Compound  Symmetry  Case  Functional  Result  measured
FLuTe  Pnma  start: r²SCAN  G0W0@r2SCAN  lowest direct E_g^QP (G0W0 from r2SCAN) 3.51 eV; energy difference between the lowest direct and fundamental quasiparticle gaps (G₀W₀, r²SCAN starting point) 0.31 eV  -
Cu2TiAl  Fm-3m  -  r²SCAN  average volume per atom 13.4 A^3/atom  volume 13.66 Å³/atom (diffraction)